## Zn₂HgSi₃As₆(310) surface (space group Pna2₁)
r2SCAN results
surface energy: 0.61 J/m2

## CdLuAsSe (space group P6₃mc), neutral Se-site vacancy
r²SCAN+rVV10 results
change of the net moment by a vacancy: 0.00 μB

## Ta₇Sn₃O₂₀ (space group Cc)
r2SCAN results
remark: the magnetic order is undecided
lead of parallel spins over the best other order: 2 meV per magnetic atom

## WNiSr₄O₈ (space group Cmmm)
r2SCAN results
largest atomic moment: 1.63 μB
magnetisation: 0.00 T
lead of parallel spins over the best other order: -18.1 meV per magnetic atom

## Ca₃V₂O₈ (tricalcium divanadate) (space group C2/m)
r2SCAN results
volume: 12.9 Å³/atom

## AlGa₄BeIr₆ (space group P4mm)
r2SCAN results
shear modulus: 111 GPa
Young's modulus: 292 GPa

## HgAg₂GeTe₄(213) surface (space group I4̄)
r²SCAN+rVV10 results
remark: may be polar
surface energy: 0.43 J/m2

## CuS (cupric sulfide) (space group R3̄m)
r2SCAN results
volume: 17.1 Å³/atom
measured: CuS (P63/mmc): volume = 17.04 Å³/atom (diffraction)

## M-type LuTaO4 (space group C2/c)
HSE06 results
calculated band gap: 5.75 eV

## BeZn3 (space group P63/mmc)
r²SCAN+rVV10 results
magnetic moment: 0.00 μB/atom

## SnAl₂Rh₃ (space group P4/mmm)
r2SCAN results
bulk modulus: 194 GPa

## IrNi₇As₇TeSe₈ (space group P1)
OFR2 results
density: 7.75 g/cm³
states at Fermi level: 0.56 per eV per atom

## Ir₂FeMg (space group P4/mmm)
r2SCAN results
calculated band gap: 0.00 eV

## Mg2HfSn2Se8 (space group C2/m), (201) surface
r²SCAN+rVV10 results
remark: may be polar
surface energy: 0.48 J/m2

## Fe₄TaSc (space group P6̄m2)
r2SCAN results
largest atomic moment: 2.55 μB
magnetisation: 1.03 T
size of the spin polarisation at Fermi level: 14 %
lead of parallel spins over the best other order: 94 meV per magnetic atom
measured: Fe4TaSc (alloy, P63/mmc): ordered moment = 0.38 μB (for Fe, 1.5 K, neutron powder diffraction)

## LiSr4SiS4 (space group Pban), (100) surface
r2SCAN results
surface energy: 0.47 J/m2

## MoTl₄O₅ (space group P2₁3)
r2SCAN results
density: 6.58 g/cm³
energy above competing phases: 35 meV/atom
cohesive energy: 4.14 eV/atom

## Pd₁₀Mn₉Ge₈ (space group R3m)
r2SCAN results
density: 8.69 g/cm³
energy above competing phases: 25 meV/atom
cohesive energy: 4.14 eV/atom
states at Fermi level: 0.22 per eV per atom

## Ti₉C₄O₂(0001) surface (space group P3̄c1)
r2SCAN results
surface energy: 2.32 J/m2

## HfTe₃O₈ (space group Ia3̄)
r2SCAN results
remark: without LO-TO splitting
highest zone-center phonon: 886 cm-1

## CaIr2GaAl (space group P4/nmm), (001) surface
r²SCAN+rVV10 results
surface energy: 0.59 J/m2

## Re₃RuNi₂O₁₁F (space group Pmma)
r2SCAN results
largest atomic moment: 1.56 μB
magnetisation: 0.12 T
size of the spin polarisation at Fermi level: 100 %

## ordered Mg₀.₇₅Hg₀.₂₅Se(310) surface (space group Pm3̄m)
r²SCAN+rVV10 results
surface energy: 0.58 J/m2

## SnZn₆O₈ (space group Fm3̄m)
r2SCAN results
density: 6.65 g/cm³
energy above competing phases: 139 meV/atom
cohesive energy: 3.87 eV/atom